DFT results

orthorhombic Co$_5$BaAs$_3$ in Cmcm, no. 63 by r²SCAN => volume 16 Å^3/atom
Heusler VCo$_2$Si by r²SCAN => bulk modulus K 242 GPa
rhombohedral Ga$_3$Zn$_3$Hf in R$\bar{3}$m, no. 166 by r²SCAN => E$_{form}$ -0.2 eV/atom
Cu2FeO2(BO3) in P21/c by HSE06 => E$_{form}$ -1.5 eV/atom
trigonal ThCoI in P$\bar{3}$m1, no. 164 by r2SCAN+rVV10 => area-normalized exfoliation energy 16.2 meV/Å^2, monolayer ionization potential 4.385 eV, 2D magnetization M$_{2D}$ of a freestanding layer 0 μB per nm², computed bandgap difference ΔE$_g$ (isolated layer minus bulk crystal) 0.00 eV, vacuum level difference across the freestanding monolayer 0.00 eV
rhombohedral Bi$_2$GeTe$_4$ in R$\bar{3}$m, no. 166 by r2SCAN+rVV10 => mass per unit volume 7.31 g cm⁻³, energy above the convex hull of competing phases 22 meV per atom, E$_{coh}$ per atom 2.93 eV/atom; vs lab value: density = 7.54 g/cm³ (hexagonal, experimental density)
orthorhombic ZnBa$_2$P$_2$ in Ibam, no. 72 by the RPA on a reaction (on r2SCAN's orbitals) => RPA reaction energy for release of solid Zn 0.68 eV per Zn atom
beta-HBO$_2$ by r2SCAN+rVV10 => E$_{form}$ -2.0 eV/atom; vs lab value: formation enthalpy = -797.5 kJ/mol (II, monoclinic, 298 K)
cubic Cu$_3$Ta in Fm$\bar{3}$m, no. 225 by r²SCAN => E$_{form}$ 0.1 eV/atom
orthorhombic Ru$_3$Ho$_2$Ge$_5$ in Ibam, no. 72 by r²SCAN => shear modulus 77 GPa, elastic modulus (E) 197 GPa
orthorhombic AgLiF$_3$ in Cmmm, no. 65 by r²SCAN => computed direct gap E$_g$^dir 0.33 eV
hexagonal Sn$_3$Zr$_5$ in P6$_3$/mcm, no. 193, (10$\bar{1}$2) facet by PBEsol => work function 4.1 eV
rhombohedral MoY$_3$O$_6$ in R$\bar{3}$, no. 148 by r2SCAN+U => maximum on-site magnetic moment 1.82 μ_B, μ$_{0M}$ 0.00 T, min(E$_{non}$-FM) − E$_{FM}$ -1 meV per magnetic atom
tetragonal AlGaCu$_2$Te$_4$ in I$\bar{4}$, no. 82 by HSE06 => computed band gap 1.6 eV; vs lab value: AlGaCu2Te4 (alloy, I-42d): band gap = 1.45 eV (nanostructure)
rhombohedral Ge$_3$Te$_4$ in R$\bar{3}$m, no. 166 by r²SCAN => E$_{form}$ 0.0 eV/atom
tetragonal Ca$_3$BN$_3$ in P4/mmm, no. 123 by derived from r2SCAN and from AFQMC on cohesion (with the RPA's size correction) => E$_{coh}$/V (AFQMC) 0.3361 eV/Å³
triclinic Be$_8$Na$_6$O$_{11}$ in P$\bar{1}$, no. 2 by r²SCAN => net magnetization 0.0 μB/atom
orthorhombic NiLaCa in Cmcm, no. 63 by r²SCAN => volume 29 Å^3/atom
tetragonal Cd$_9$Ag$_2$Ca in I4$_1$/amd, no. 141, (210) facet by r²SCAN => γ$_{surf}$ 0.7 J m-2
X2-Sc$_2$SiO$_5$ by r²SCAN => E$_{form}$ -3.6 eV/atom
Ca2PbSnTe4 in R-3m by r²SCAN => shear modulus 25 GPa, elastic modulus (E) 62 GPa
tetragonal Sn$_2$HgMgAs$_4$ in I$\bar{4}$, no. 82 by HSE06 => computed direct gap E$_g$^dir 0.46 eV
tetragonal Gd$_2$Ba$_3$O$_7$ in I4/mmm, no. 139, (105) facet by r²SCAN => γ$_{surf}$ 0.7 J m-2
orthorhombic HgCu$_2$Ce$_2$ in Cmmm, no. 65 by r²SCAN => volume 23 Å^3/atom
PbZrO4 in I41/a by r²SCAN => net magnetization 0.0 μB/atom
L12 FePd3 in Pm-3m by r²SCAN => shear modulus 73 GPa, elastic modulus (E) 195 GPa
tetragonal Sn$_3$PdSr in I4mm, no. 107 by r2SCAN+rVV10 => E$_{form}$ -0.6 eV/atom
Li2Ni3RhO8 in C2/m by r2SCAN+U => bulk modulus K 133 GPa
GaRuO4 in P21/c, double counting: fixed, bands: pbesol, kelvin: 600 by PBEsol+DMFT at 600 K with a fixed double counting => minimum of the magnetic-ion character at the VBM and at the CBM (DMFT, 0 if gapless or if the gap is set by a wide band) 0.00 %
orthorhombic SnGa$_4$S$_7$ in Pmn2$_1$, no. 31 by r²SCAN => net magnetization 0.0 μB/atom
hexagonal Sc$_4$TlS$_3$ in P6$_3$/mmc, no. 194, (10$\bar{1}$3) facet by r²SCAN => γ$_{surf}$ 1.0 J m-2
cubic ZrOS in P2$_1$3, no. 198 by G0W0@r2SCAN => minimum direct band gap E$_g$ (G0W0 on r2SCAN) 4.49 eV, G₀W₀/r²SCAN gap difference E$_g$(direct) − E$_g$(fundamental) 0.68 eV